tetragonal BaFe2As2 (space group I4/mmm), -1.5% biaxial strain in the (001) plane; DFT-PBE (remark: doubtful); atomic volume 20 Å³/atom; vs experiment: unstrained BaFe2As2 (I4/mmm): volume = 20.43 Å³/atom (293 K, diffraction)
Al6PNAs4 (space group Pmm2); GFN1-xTB (tight binding); atomic volume 20 Å³/atom
hexagonal V4Ru3Cu9 (space group P-6m2); DFT-PBE; atomic volume 13 Å³/atom
rhombohedral FeCoSi4 (space group R-3m), ε_biax = -2.4% in the (0001) plane; DFT-PBE; atomic volume 13 Å³/atom
monoclinic Mg3Zn5SSe7 (space group Pm), ε_biax = +1.5% in the (010) plane; DFT-PBE; atomic volume 25 Å³/atom
rhombohedral Co3SeSn2Te (space group R3m), ε_biax = -1.5% in the (10-10) plane; DFT-PBEsol; atomic volume 17 Å³/atom
monoclinic Ta3VO10 (space group Pm); DFT (LDA); atomic volume 13 Å³/atom
tetragonal AlInN2 (space group P4/mmm); DFT-PBEsol; atomic volume 11 Å³/atom